DFT results

| Compound | Space group | System | measured | Theory | Remark | Result |
|---|---|---|---|---|---|---|
| HfN2Ti | P-6m2 | -1% uniaxial strain parallel to [1-100] | - | DFT (PBE) | - | density of states N(E) averaged over approximately E_F ± 0.2 eV 0.290 states/eV per atom; energy relative to the unstrained structure 1.561 meV atom⁻¹; σ (uniaxial, tension positive) -4.574 GPa |
| C4TiVZr2 | Pmmm | - | - | DFT (PBE) | - | formation enthalpy -0.66 eV atom⁻¹ |
| CoFe3NiPd | Amm2 | - | - | DFT (PBE) | - | atomic volume 12.2 Å^3/atom |
| GaO6Sc3 | R3 | - | - | r2SCAN+D3(BJ)-ATM | - | hole conductivity effective mass (directional harmonic mean) 1.401 m0 |
| hexagonal K3Sb | - | - | volume 42.02 Å³/atom (diffraction) | DFT (PBEsol) | - | atomic volume 41.9 Å^3/atom |
| BiNaS2 | Fdd2 | - | - | DFT (PBEsol) | - | formation enthalpy -0.75 eV atom⁻¹ |
| Mo3ReS4Se4 | P3m1 | - | - | DFT (PBE) | - | density of states N(E) averaged over approximately E_F ± 0.4 eV 0.266 states/eV per atom |
| AsGaSe2Te | - | freestanding sheet, biaxial strain ε_∥ = +4.5% | - | DFT (PBEsol) | - | mean nearest-neighbour (NN) spacing 2.632 Å; thickness excluding van der Waals radii 6.097 Å; shortest Ga–neighbor distance in the first coordination shell 2.613 Å; d_max from Ga to its first coordination shell 2.808 Å |
| Mo2NbS8Ta | Pm | -2.4% uniaxial strain parallel to [010] | - | GFN1-xTB (tight binding) | - | atomic volume 16.3 Å^3/atom |
| γ′-Fe3NNi | - | under 6 GPa | Fe3NNi (Pm-3m) at ambient pressure: saturation moment per atom 1.44 μB | DFT (PBE) | - | total magnetic moment per atom 1.28 μB per atom |
| CaO6SrZr2 | I-42m | -1% uniaxial strain parallel to [001] | - | SevenNet-l3i5 (machine-learned potential) | - | atomic volume 13.9 Å^3/atom |
| cubic Laves phase CaPt2 | - | under 1.5 GPa | - | r2SCAN meta-GGA | - | atomic volume 18.6 Å^3/atom |
| I6Rb2W | Fm-3m | - | - | DFT (PBEsol) | without LO-TO splitting | highest-frequency Γ mode without LO–TO splitting 170 cm^-1 |
| CuCr4VS8 | F-43m | +1.5% biaxial strain in the (001) plane | - | DFT (PBE) | not the ground state | maximum atom-resolved spin moment 2.851 Bohr magnetons; energy relative to the unstrained structure 2.996 meV atom⁻¹; ⟨σ_∥⟩ (tension positive) 1.893 GPa |
| CSiSnZr | P3m1 | - | - | DFT (PBEsol) | - | atomic volume 19.2 Å^3/atom |
| Al2GaP3 | P3m1 | - | - | r2SCAN meta-GGA | - | atomic volume 20.5 Å^3/atom |